First-principles data

Crystal & Symmetry & Method & Remark & V/N [Å3/atom] & observed \\
\hline
rhombohedral manganese copper carbide (Mn2CuC) & R-3m & PBEsol & - & 10 & - \\
monoclinic Ag2AsPO6 & C2/m & PET-MAD-S 1.6 (machine-learned potential) & - & 12 & - \\
rhombohedral ordered Zr0.8Ti0.2N & R-3m & PBEsol & - & 11 & - \\
tetragonal uranium cobalt germanide (UCo2Ge2) & P4/mmm & HSE06 & doubtful & 17 & UCo2Ge2 (I4/mmm): volume = 15.81 Å³/atom (diffraction) \\